{"formula": "CaF2", "sg": "Fm-3m", "case": "(110) in-plane biaxial strain of +2%", "xc": "LDA", "calculated E_g [eV]": 6.85, "expt.": "unstrained CaF2 (Fm-3m): band gap = 11.6 eV"}
{"formula": "Au8SF6", "sg": "R-3", "xc": "LDA+U", "calculated E_g [eV]": 0.00}
{"formula": "TiMoN", "sg": "P4/mmm", "xc": "PBEsol+SOC", "calculated E_g [eV]": 0.00}
{"formula": "La3Ni2O6", "sg": "I4/mmm", "xc": "PBEsol+DMFT", "calculated E_g [eV]": 0.00}
{"formula": "Cu2AlGaO4", "sg": "P-6m2", "case": "periodic 2/2 multilayer", "xc": "PBEsol", "calculated E_g [eV]": 1.25, "expt.": "CuAl0.5Ga0.5O2 (alloy, R-3m): band gap = 2.84 eV (optical absorption)"}
{"formula": "Ca2LaNbO6", "sg": "R-3", "xc": "mBEEF", "calculated E_g [eV]": 3.95}
{"formula": "Rb2SeF6", "sg": "Fm-3m", "xc": "HSE06", "calculated E_g [eV]": 5.71}
{"formula": "Co3Si", "sg": "P6_3/mmc", "case": "uniaxial strain ε = +2.4% along [0001]", "xc": "HISS", "calculated E_g [eV]": 0.00, "expt.": "unstrained Co3Si (phase not stated): band gap = 0 eV (metallic, no gap)"}
{"formula": "LiRhS2", "sg": "P-3m1", "case": "+3% shear strain between [0001] and [1-100]", "xc": "WC", "calculated E_g [eV]": 0.72}
{"formula": "Cs4BeBi2", "sg": "R-3m", "xc": "HSE06", "calculated E_g [eV]": 1.16}
{"formula": "CeCoGe3", "sg": "Fmm2", "xc": "HSE06", "calculated E_g [eV]": 0.00, "expt.": "CeCoGe3 (BaNiSn3 type, I4mm): band gap = 0 eV (a metal, no gap)"}
{"formula": "Nb2VMn3", "sg": "P4/mmm", "case": "(110) in-plane biaxial strain of +2%", "xc": "HSE06", "calculated E_g [eV]": 0.00}